Al2Si2O7 in Fd-3m (at 6 GPa) was studied in HSE03, where its theoretical band gap equals 5.32 eV. Within PBE+U, CdFeTi2O6 in Pmc2_1 is found to have a volume of 10.9 Å³ per atom. SnSiGe2 in P-4m2 (+2% biaxial strain in the (001) plane) was studied in GGA-PBE, where its lattice constant a equals 4.249 Å, its lattice constant c equals 5.832 Å, its density equals 4.606 g/cm³, its mean distance to the nearest neighbour equals 2.540 Å, its shortest distance from Ge to its first shell of neighbours equals 2.501 Å and its longest distance from Ge to its first shell of neighbours equals 2.657 Å. LaScO3 in P3m1 (at 6 GPa) was studied in GGA-PBEsol, where its lattice constant a equals 3.648 Å, its lattice constant c equals 5.630 Å, its density equals 5.935 g/cm³, its mean distance to the nearest neighbour equals 2.164 Å, its shortest distance from La to its first shell of neighbours equals 2.300 Å and its longest distance from La to its first shell of neighbours equals 2.648 Å. Measurements on LaScO3 (perovskite, Pnma) at ambient pressure find a density of 5.786 g/cm³ (from unit-cell volume). β-TaNO in P2_1/c (-3.6% uniaxial strain along [001]) was studied in r²SCAN, where its lattice constant a equals 5.003 Å, its lattice constant b equals 5.100 Å, its lattice constant c equals 5.008 Å, its density equals 11.11 g/cm³, its mean distance to the nearest neighbour equals 2.037 Å and its shortest distance from Ta to its first shell of neighbours equals 2.031 Å. Measurements on TaNO (baddeleyite (monoclinic), P21/c) find a = 4.967, b = 5.035, c = 5.183 Å (300 K, powder XRD, on the paper's own axes). Within PET-OMat-S (machine-learned potential), Ga4N3P in P3m1 is found to have a volume of 13.7 Å³ per atom. NbWO5 in Amm2 was studied in r²SCAN (remark: doubtful: it includes the strain energy of another functional's geometry), where its energy of formation equals -2.54 eV per atom. Within PET-OMat-S (machine-learned potential), cubic AgTaO3 (+3% biaxial strain in the (001) plane) is found to have a volume of 13.4 Å³ per atom. In the lab, unstrained AgTaO3 (R3c) shows a volume of 12.10 Å³/atom (diffraction). A sheet of InSe (+2.4% uniaxial strain in its plane, at right angles to a shortest lattice vector) was studied in GGA-PBE, where its mean distance to the nearest neighbour equals 2.679 Å, its height between the outermost atoms equals 5.337 Å, its shortest distance from In to its first shell of neighbours equals 2.679 Å, its longest distance from In to its first shell of neighbours equals 2.818 Å and its transverse strain in the plane equals -0.594 %. Within GGA-PBE, Li2Mn3NbO8 in C2/m is found to have a net moment of 0.28 μB per atom. LiIn in Fd-3m was studied in GGA-PBEsol, where its lowest optical phonon at the zone centre (negative if imaginary) equals 132.5 cm⁻¹. Within HSE03, SrPbZr2O6 in I-42m (-1.5% biaxial strain in the (001) plane) is found to have a theoretical band gap of 4.32 eV. Sn2Ge2STe3 in Cm was studied in TASK (remark: doubtful), where its hole mass (harmonic mean over directions) equals 0.109 m_e. In2GaAlSe6 in Cm was studied in r²SCAN, where its mean electron mass equals 0.15 electron masses. Within GGA-PBE, Ti3VO8 in C2/m (+3.6% shear strain between [010] and [100]) is found to have a net moment of 0.08 μB per atom. Within LDA, Pb2HfTiO6 in P4/mmm is found to have a density of 9.629 g/cm³, a mean distance to the nearest neighbour of 2.121 Å, a lattice constant a of 4.004 Å, a lattice constant c of 7.924 Å and a mean distance from the Hf site to its 6 nearest neighbours of 2.023 Å.